First-principles data

Compound & Space group & Case & measured & Theory & Result \\
\hline
tetragonal Hf$_3$Si$_2$ & P4/mbm, #127 & neutral Hf vacancy (6-fold site), 30 atoms per supercell & - & DFT (PBEsol) & average DOS within approximately ±0.4 eV of the Fermi level 0.651 states/eV per atom \\
Pt2Ga3 & P-3m1 & (0001) surface, 15.6 Å film & - & DFT (PBEsol) & mean distance to the closest neighbouring atom 2.559 Å; extent of the slab's atomic coordinates along the surface normal 14.06 Å; minimum atomic pair distance r$_{min}$ 2.493 Å \\
Mn$_2$As (dimanganese arsenide) & - & (100)-oriented slab, ca. 7 Å thick, outermost manganese exchanged for iron & - & DFT (PBE) & electron work function 4.26 eV \\
Heusler LiPd$_2$Ge & Fm$\bar{3}$m, #225 & neutral Pd vacancy, relative to the pure elements, supercell of 32 atoms & - & PET-OMat-S (machine-learned potential) & E$_f$ 0.94 eV \\
NbPS & Immm & (001) surface, 11.9 Å film & - & DFT (PBE) & average DOS within approximately ±0.2 eV of the Fermi level 0.308 states/eV per atom \\
cubic sodium tetraselenoantimonate & I$\bar{4}$3m, #217 & - & - & r2SCAN meta-GGA & ω$_{max}$(Γ) of the simulation cell 253.8 1/cm \\
cubic SrPbNb$_2$O$_6$ & Fm$\bar{3}$m, #225 & Tl atom occupying a Pb lattice site, sublattice concentration 1/4 & - & PET-OMat-S (machine-learned potential) & substitution energy E$_{sub}$ -0.88 eV \\
SiC & Cm & - & SiC (α, P63mc): band gap 3.0 eV (300 K) & DFT (PBEsol) & theoretical largest energy gap near the Fermi level 0.460 eV; theoretical E$_{gap}$ (HOMO-LUMO) 0.460 eV \\
ZrOS & P213 & Cl substituting for O, 1 in 8 & - & SevenNet-0 (machine-learned potential) & substitution energy E$_{sub}$ 3.36 eV \\
alpha-germanium(II) selenide & - & freestanding sheet, 4 layers thick & GeSe (Pnma): electron affinity 4.27 eV (ionisation energy less the band gap) & HSE06@PBE & CBM depth below vacuum 3.50 eV \\
TiSn2S6 & C2/m & sheet, 1 layer & - & PBE+D3(BJ) & cleaving energy 0.35 J/m^2 \\
orthorhombic AuCuAl$_4$ & Cmme, #67 & - & - & r2SCAN meta-GGA & volume per atom 15.9 Å³ per atom \\